CoTe (space group P4/nmm) / DFT (r2SCAN) / ΔE$_{f}$ 0.0 eV/atom; vs experimental value: CoTe (NiAs type, P63/mmc): formation enthalpy -37.6 kJ/mol (298 K)
Mg$_{2}$MoRe$_{2}$O$_{12}$ (space group Pbcn), no spin / DFT (r2SCAN) / ΔE$_{f}$ -2.2 eV/atom
NaCuSi (space group Pnma) / DFT (r2SCAN) / ΔE$_{f}$ 0.0 eV/atom
HfTiO4 (space group P2/c) / DFT (r2SCAN) / ΔE$_{f}$ -3.6 eV/atom; vs experimental value: HfTiO4 (orthorhombic alpha-PbO2 type, disordered, Pbcn): formation enthalpy -2034 kJ/mol (powder, 298 K, oxide-melt solution calorimetry with tabulated oxide enthalpies)
Sm$_{5}$TaMoO$_{12}$ (space group C2) / DFT (r2SCAN) / ΔE$_{f}$ -3.4 eV/atom
Tl$_{2}$SnBr$_{6}$ (space group Fm$\bar{3}$m) / DFT (r2SCAN) / ΔE$_{f}$ -0.9 eV/atom
MgCdSb2 (space group P21/c) / r2SCAN+rVV10 / ΔE$_{f}$ -0.2 eV/atom
GaRhMo$_{3}$O$_{8}$ (space group Cc) / r2SCAN+U / ΔE$_{f}$ -1.7 eV/atom
RaAu$_{2}$SnS$_{4}$ (space group I222) / DFT (r2SCAN) / ΔE$_{f}$ -0.9 eV/atom
Li2Al4NbVN8 (space group P21) / DFT (r2SCAN) / ΔE$_{f}$ -1.3 eV/atom
TiMoSi$_{4}$ (space group Cmmm) / DFT (r2SCAN) / ΔE$_{f}$ -0.4 eV/atom
Sc$_{3}$Zr$_{2}$Mo$_{4}$C$_{9}$ (space group R$\bar{3}$m) / DFT (r2SCAN) / ΔE$_{f}$ -0.5 eV/atom
Cs$_{3}$KO (space group P6$_{3}$/mmc) / DFT (r2SCAN) / ΔE$_{f}$ -0.6 eV/atom
Al$_{3}$Te$_{5}$ (space group P2$_{1}$/c) / DFT (r2SCAN) / ΔE$_{f}$ -0.5 eV/atom
V$_{2}$MoGe$_{2}$ (space group P4/mbm) / DFT (r2SCAN) / ΔE$_{f}$ -0.2 eV/atom
InSb3O6 (space group P21) / r2SCAN+rVV10 / ΔE$_{f}$ -1.5 eV/atom
CdIr$_{2}$Se$_{4}$ (space group C2/m) / DFT (r2SCAN) / ΔE$_{f}$ -0.4 eV/atom
MoRu$_{3}$Os$_{4}$ (space group P$\bar{6}$m2) / DFT (r2SCAN) / ΔE$_{f}$ 0.0 eV/atom
LaHfTaO$_{6}$ (space group P312) / r2SCANh / ΔE$_{f}$ -3.6 eV/atom
Sc$_{3}$Zr$_{5}$Ti (space group P$\bar{6}$2m) / DFT (r2SCAN) / ΔE$_{f}$ 0.0 eV/atom
Cs$_{4}$TlPb$_{2}$BiO$_{6}$ (space group P2$_{1}$) / hybrid DFT (HSE06) / ΔE$_{f}$ -1.2 eV/atom
1T-IrTe$_{2}$ / r2SCAN+rVV10 / ΔE$_{f}$ -0.3 eV/atom
Tm$_{9}$Cr$_{3}$Sb$_{4}$O$_{28}$ (space group P2) / r2SCAN+U / ΔE$_{f}$ -3.1 eV/atom
RhIrP (space group F$\bar{4}$3m) / DFT (r2SCAN) / ΔE$_{f}$ -0.7 eV/atom